Task: estimate the DFT (LDA) result for a two-dimensional structure of PbO.
Answer: calculated minimum direct band gap 2.492 eV

Task: estimate the DFT (LDA) result for antiperovskite MgCo<sub>3</sub>C (space group Pm-3m, cubic).
Answer: total magnetic moment per atom 0.18 μB per atom

Task: estimate the PBE+D3 result for RbAu<sub>3</sub>O<sub>2</sub> (space group P-3m1, trigonal).
Answer: calculated energy gap 1.78 eV

Q: What does SevenNet-0 (machine-learned potential) give for In3AlO6 (space group R3) (remark: without LO-TO splitting)?
A: The top zone-centre optical mode is 597 cm⁻¹.

Task: estimate the DFT (PBEsol) result for HfZr<sub>2</sub>SiO<sub>8</sub> (space group I-4, tetragonal).
Answer: calculated energy gap 4.15 eV

Q: What does DFT (PBEsol) give for MoCrB<sub>8</sub> (space group C2/m, monoclinic)?
A: The smallest first-neighbour distance of boron is 1.739 Å and the longest B–X distance (X = first-shell neighbor) is 2.268 Å.

Task: estimate the DFT (PBEsol) result for Li<sub>2</sub>VNbO<sub>6</sub> (space group R3, rhombohedral) (lattice fixed to that of Li<sub>2</sub>TaNbO<sub>6</sub>) (remark: doubtful).
Answer: conduction-band effective mass 1.96 mₑ

Q: What does DFT (PBE) give for Co<sub>20</sub>Zn<sub>3</sub>C<sub>6</sub> (space group Fm-3m, cubic)?
A: The heat of formation is 0.09 eV per atom.

Q: What does DFT (PBE) give for Mn3S2Se (space group I-4m2) (spins ferromagnetic)?
A: The cell parameter a is 4.054 Å, the c-axis lattice parameter is 17.19 Å, the density ρ is 3.621 g/cm3 and the mean NN distance is 2.464 Å.

Q: What does revPBE+D3(BJ) give for PbSnAs<sub>2</sub> (space group R3m, rhombohedral)?
A: The calculated energy gap is 0.23 eV.

Task: estimate the r2SCAN+rVV10 result for YGa<sub>2</sub>N<sub>3</sub> (space group P-3m1, trigonal) (lattice fixed to that of YSc<sub>2</sub>N<sub>3</sub>).
Answer: conduction-band effective mass 0.28 mₑ

Task: estimate the PET-MAD-S 1.6 (machine-learned potential) result for ScSi<sub>2</sub>NbTe<sub>8</sub> (space group Cm, monoclinic) (uniaxially strained by -1.5% along [010]).
Answer: volume per atom 29.3 Å^3/atom

Q: What does DFT (r2SCAN) give for In<sub>3</sub>AlGa<sub>2</sub>N<sub>6</sub> (space group P31m, trigonal)?
A: The lowest zone-center optical phonon frequency (negative if imaginary) is 117.2 cm⁻¹.

Task: estimate the RPBE result for NbP (space group P6<sub>3</sub>/mmc, hexagonal) (remark: doubtful: it includes the strain energy of another functional's geometry).
Answer: heat of formation -0.77 eV per atom

Task: estimate the DFT (PBE) result for AgInSeS (space group I2<sub>1</sub>2<sub>1</sub>2<sub>1</sub>, orthorhombic) (remark: doubtful: the gap is so narrow that the bands may be crossed or inverted).
Answer: calculated energy gap 0.13 eV

Task: estimate the rev-vdW-DF2 result for WMoO<sub>6</sub> (space group P2<sub>1</sub>/m, monoclinic) (biaxial ε<sub>∥</sub> = +3%, (001) plane) (remark: doubtful).
Answer: energy difference ΔE with respect to the unstrained lattice 18.32 meV/atom

Q: What does DFT (r2SCAN) give for TaNb3O8 (space group Pmmm) (+1% biaxial strain in the (001) plane)?
A: The longest Ta–X distance (X = first-shell neighbor) is 2.070 Å and the strain perpendicular to the (001) plane is -0.444 %.

Task: estimate the DFT (PBEsol) result for In<sub>4</sub>AlP<sub>2</sub>As<sub>3</sub> (space group C2, monoclinic).
Answer: directionally averaged hole effective mass (harmonic mean) 0.085 mₑ

Q: What does DFT (r2SCAN) give for YScAlN<sub>3</sub> (space group P3m1, trigonal)?
A: The directionally averaged hole effective mass (harmonic mean) is 0.440 mₑ.

Q: What does DFT (PBEsol) give for OsSnSe (space group Pmn2<sub>1</sub>, orthorhombic)?
A: The isotropic aggregate V<sub>S</sub> is 2.836 km s⁻¹ and the Debye temperature derived from elastic moduli is 348.5 K.

Q: What does PET-OMat-S (machine-learned potential) give for BaMnPbBi (space group Imm2) (remark: doubtful: it relaxed to a cell whose proportions differ from the given one's by over 8%)?
A: The volume per atom is 33.4 Å^3/atom.

Task: estimate the PET-OMAD-S+D3(BJ) (machine-learned potential) result for SbSeI (space group Pnma, orthorhombic) (+1% axial strain along [100] at fixed cross-section).
Answer: energy difference ΔE with respect to the unstrained lattice 0.409 meV/atom and σ (uniaxial, tension positive) 0.447 GPa

Task: estimate the MACE-MPA-0 (machine-learned potential) result for CoAuGa<sub>2</sub>Al<sub>2</sub> (space group R-3m, rhombohedral) (remark: without LO-TO splitting).
Answer: top zone-centre optical mode 287 cm⁻¹

Q: What does MEAM (force field) give for L10 CuNi (space group P4/mmm) (+1% uniaxial strain along [100])?
A: The energy difference ΔE with respect to the unstrained lattice is 0.662 meV/atom and the σ (uniaxial, tension positive) is 1.831 GPa.

In the lab, SiO2 (P6222) shows a volume of 13.23 Å³/atom (diffraction).
Task: estimate the vdW-DF2 result for SiO<sub>2</sub> (space group P6<sub>2</sub>22, hexagonal).
Answer: volume per atom 14.4 Å^3/atom

Q: What does DFT (PBE) give for Sc<sub>5</sub>Ni<sub>15</sub>B (space group P4/mmm, tetragonal)?
A: The total magnetic moment per atom is 0.04 μB per atom.

Q: What does r2SCAN+D3(BJ)-ATM give for Sn<sub>3</sub>N<sub>4</sub> (space group I-43d, cubic)?
A: The volume per atom is 14.7 Å^3/atom.

Experimentally, HgSe (F-43m) has a volume of 28.15 Å³/atom (diffraction).
Q: What does DFT (LDA) give for wurtzite HgSe (space group P63mc)?
A: The volume per atom is 28.2 Å^3/atom.

Task: estimate the DFT (r2SCAN) result for MgZn2S3 (space group Cm) (Imm2 order).
Answer: volume per atom 20.5 Å^3/atom

Task: estimate the PET-OMat-S (machine-learned potential) result for Co<sub>2</sub>InSb (space group P2<sub>1</sub>, monoclinic).
Answer: lowest zone-center optical phonon frequency (negative if imaginary) 37.60 cm⁻¹

Q: What does revTPSS give for Nb<sub>2</sub>O<sub>5</sub> (space group Pbam, orthorhombic)?
A: The directionally averaged hole effective mass (harmonic mean) is 4.045 mₑ.

When Cs2TeCl6 (Fm-3m) at ambient pressure is measured, the volume is 31.69 Å³/atom (diffraction).
Task: estimate the DFT (PBE) result for vacancy-ordered double perovskite Cs<sub>2</sub>TeCl<sub>6</sub> (3 GPa).
Answer: volume per atom 29.0 Å^3/atom